DFT-PBEsol gives ordered Sn₀.₁₂₅Si₀.₈₇₅ (R3m) (-1% biaxial strain parallel to (0001)) a ΔE vs. the undeformed cell of 2.473 meV/atom and a mean in-plane stress σ∥ (positive = tensile) of -1.851 GPa. DFT-PBEsol predicts that Mg₂Cu₂Sr₃P₄ (P3̄m1) has a calculated bandgap of 0.21 eV. DFT-r2SCAN predicts that BeLiNaS₂ (Ima2) has an E_form of -1.30 eV per atom. DFT-PBEsol predicts that Ga₂NiZr₆ (P6̄2m) (remark: without LO-TO splitting) has a highest phonon wavenumber at q = 0 (without LO–TO splitting) of 221 cm-1. DFT (LDA) gives Al₂Ag₂La (I4/mmm) (under 6 GPa) a cell volume per atom of 19.2 Å^3/atom. DFT-HSE06 predicts that AlCoRu (Cmcm) (-1.6% biaxial strain parallel to (001)) has an average DOS within approximately ±0.2 eV of the Fermi level of 0.308 states/eV per atom, a spin polarization near the Fermi level of -17.92 %, a highest spin moment of any atom of 2.272 μ_B, a ΔE vs. the undeformed cell of 8.386 meV/atom and a mean in-plane stress σ∥ (positive = tensile) of -6.564 GPa. SCAN+rVV10 gives α-As₂Te₃ (-2% biaxial strain parallel to (001)) a ΔE vs. the undeformed cell of 4.620 meV/atom and a mean in-plane stress σ∥ (positive = tensile) of -1.318 GPa. HISS predicts that RuLaBa₂O₆ (R3̄) ([112̄0] axis strained uniaxially by +2%) (remark: not the ground state) has a total magnetic moment per atom of 0.30 μB/atom. r2SCAN+D3(BJ)-ATM+SOC gives SnPtS2TeSe (C2/m) (-2.4% uniaxial strain along [010]) a calculated direct band gap of 1.057 eV. vdW-DF3-opt2 gives AgTe₂S (Cm) a cell volume per atom of 25.5 Å^3/atom. HLE16 gives PbSi₅ (C2/m) (+2.4% equibiaxial strain in (001), other strain components zero) a calculated direct band gap of 0.514 eV. DFT-r2SCAN predicts that SnAg₂MgS₄ (I4̄2m) has a density of 4.231 g/cm3, an average nearest-neighbor distance of 2.458 Å, a length of lattice vector a of 5.656 Å, a length of lattice vector c of 11.95 Å and a S-site bond length averaged over the 4 nearest neighbours of 2.497 Å. DFT-PBEsol gives YLu₅O₉ (P3m1) a hole effective mass mh* harmonically averaged over directions of 0.933 m_e, a VRH shear modulus G of 48.16 GPa, a Young's modulus (Voigt–Reuss–Hill average) of 131.4 GPa, a C11 of 270.2 GPa and a C12 of 157.2 GPa. DFT-r2SCAN predicts that GaAlZnSe₂STe (P1) has a low-frequency dielectric constant of 9.3. PET-OMAD-S (machine-learned potential) predicts that MnP-type NiGe ([001] axis strained uniaxially by -2%) has a cell volume per atom of 13.0 Å^3/atom. In the lab, unstrained NiGe (Pnma) shows a volume of 13.40 Å³/atom (diffraction). DFT-PBEsol predicts that Mg3Zn2O5 (C2/m) (+1.5% biaxial strain in the (010) plane, other dimensions held) has a lowest zone-center optical phonon frequency (negative if imaginary) of 126.5 cm-1. DFT-r2SCAN gives Mg2MnHgTe4 (P3m1) (on the lattice of Mg2CdHgTe4) a lowest zone-center optical phonon frequency (negative if imaginary) of 22.81 cm-1. DFT-HSE06 predicts that In₂Ag₂GeO₆ (C2/m) has a calculated bandgap of 1.96 eV. DFT-r2SCAN predicts that CsIrSe2 (R3m) has a cell volume per atom of 25.7 Å^3/atom. PBEsol+D4 predicts that AuIn3As2Te2 (P-4m2) has a calculated bandgap of 0.00 eV. DFT (LDA) predicts that AlIn3O6 (R3) (remark: doubtful) has a hole effective mass mh* harmonically averaged over directions of 2.645 m_e. DFT-PBEsol predicts that GaAu₂Mn (Fm3̄m) has a total magnetic moment per atom of 0.98 μB/atom. DFT-PBEsol predicts that Ag2GeS2Te (Cmc21) has a transverse elastic wave velocity in the polycrystal of 1.706 km/s and an elastic Debye temperature θD of 197.8 K. DFT-r2SCAN predicts that half-Heusler BiPtEr has a total magnetic moment per atom of 0.97 μB/atom. OFR2 predicts that RhCo (Amm2) (same cell size and shape as FeCo) has a calculated bandgap of 0.00 eV. DFT (LDA) predicts that PbMoY (P4/nmm) has a cell volume per atom of 21.8 Å^3/atom. DD-PBE0 predicts that AuKRbAs (Amm2) has a calculated bandgap of 1.74 eV. DFT-HSE06 gives NaHSe (C2) (same cell size and shape as NaHS) a calculated direct band gap of 3.776 eV. DFT-r2SCAN predicts that Al₅Mo₃ (Cmmm) has an average DOS within approximately ±0.2 eV of the Fermi level of 0.615 states/eV per atom, a VRH shear modulus G of 78.68 GPa, a Young's modulus (Voigt–Reuss–Hill average) of 204.3 GPa, a ν (Hill average) of 0.298, a polycrystalline longitudinal sound velocity of 6.836 km/s and a transverse elastic wave velocity in the polycrystal of 3.665 km/s. DFT-PBEsol gives Ca2IrGaN (P4/mmm) (remark: without LO-TO splitting) a highest phonon wavenumber at q = 0 (without LO–TO splitting) of 828 cm-1. DFT-PBEsol gives MoWHfTa (F4̄3m) a cell volume per atom of 17.0 Å^3/atom. DFT-r2SCAN predicts that hexagonal diamond Sn (P6₃/mmc) (-1.5% biaxial strain parallel to (0001)) has a length of lattice vector a of 4.560 Å, a length of lattice vector c of 7.676 Å, a density of 5.703 g/cm3, an average nearest-neighbor distance of 2.813 Å, a minimum first-shell coordination distance d_min of Sn of 2.813 Å and a distance from Sn to its farthest first-shell neighbor of 2.847 Å. In experiments on unstrained Sn (A5, I41/amd), the density is 7.3 g/cm³ (298 K).